Task: estimate the GW (G₀W₀@r²SCAN) result for Ca3Mg6Sn2Si3 (P6_3/m) (start: r²SCAN).
Answer: calculated band gap 0.54 eV

Q: What does HSE06 give for Mg3As2Te2Se4 (R-3m)?
A: The calculated band gap is 1.41 eV.

In the lab, Al2O3 (R-3c) shows a band gap of 9.0 eV.
Q: What does HSE06 give for Al2O3 (Cmc2_1)?
A: The calculated band gap is 6.06 eV.

Task: estimate the vdW-DF3-opt2 result for YS2 (P4/nmm).
Answer: calculated band gap 0.00 eV

Q: What does HSE06 give for LaAlTeO6 (P-6c2)?
A: The calculated band gap is 5.55 eV.

Task: estimate the HSE06 result for Li2CuVO4 (Pmn21).
Answer: calculated band gap 3.00 eV

Q: What does HSE06 give for SiS2F12 (Pnnm)?
A: The calculated band gap is 7.46 eV.

Q: What does HSE06 give for GeTc2O6 (P-31m)?
A: The calculated band gap is 2.93 eV.

Q: What does HSE06 give for Lu2W3O12 (Pm)?
A: The calculated band gap is 5.96 eV.

Task: estimate the r²SCAN result for KGe2AsTe (P42).
Answer: calculated band gap 0.27 eV

Q: What does HSE06 give for BaReIrB2 (I-4m2)?
A: The calculated band gap is 0.00 eV.

Q: What does SCAN give for Na3(CN2)(N3) (Pm-3m)?
A: The calculated band gap is 3.24 eV.